Calculated properties

MACE-MPA-0 (machine-learned potential) predicts that Ti3VCN (Amm2, No. 38) has a formation energy from the elements of -0.97 eV/atom.
PBEsol predicts that Ag2TlO4 (I41/a, No. 88) has a calculated energy gap of 0.00 eV.
r2SCAN predicts that Ag2ZnSiTe4 (I-4, No. 82) has a Debye temperature from elastic wave velocities of 190.7 K.
r2SCAN predicts that Sn2Cd2S3Se (Pmm2, No. 25) (using the Pb2Cd2S3Se cell parameters) has a calculated E_g (direct) of 0.793 eV.
HSE06+D3 gives Hf3Pt2S7Se3 (P3m1) (remark: doubtful: two programs disagree under rev-vdW-DF2) a calculated energy gap of 0.66 eV.
r²SCAN+rVV10 predicts that Hf2Pd2SiGe3 (Amm2) has a mean atomic volume of 17.0 Å^3/atom.
PBEsol gives Ca2Au4Zn3Ga (P-4m2, No. 115) (-1.5% [110] uniaxial strain) (remark: doubtful) a DOS near E_F (about ±0.2 eV) of 0.409 states/eV per atom.
N12 predicts that Cu2HgPbSeTe3 (Cm, No. 8) (using the Cu2HgGeSeTe3 cell parameters) has a DOS near E_F (about ±0.2 eV) of 0.167 states/eV per atom.
TPSS gives SrAu2Zn2 (P4/nmm, No. 129) a DOS near E_F (about ±0.2 eV) of 0.452 states/eV per atom.
HSE06 gives Zr2GeSb3 (P-4m2, No. 115) a DOS near E_F (about ±0.2 eV) of 0.257 states/eV per atom.
PBEsol gives Sc4IrAu2Zn (R-3m, No. 166) a DOS near E_F (about ±0.2 eV) of 0.721 states/eV per atom.
PBEsol gives Cr3C (Pnma, No. 62) a Debye temperature from elastic wave velocities of 728.5 K.
HSE06 gives Pt4NiCu3 (P4/mmm, No. 123) (ε = +3% along [100], all other strain components zero) a calculated energy gap of 0.00 eV.
HSE06+D3 predicts that β-TeO2 (Pbca, No. 61) (under 2 GPa pressure) has a calculated E_g (direct) of 3.301 eV. In the lab, TeO2 (Pbca) at ambient pressure shows an optical gap of 3.7 eV (optical absorption).
PBEsol predicts that Fe8Co4GaGe3 (P-43m, No. 215) has an incompressibility of 222 GPa.
HSE06 predicts that La4PtSeS2 (Imma, No. 74) (Imma ordering, 62% unlike pairs) (remark: doubtful: it includes the strain energy of another functional's geometry) has a formation energy from the elements of -2.01 eV/atom.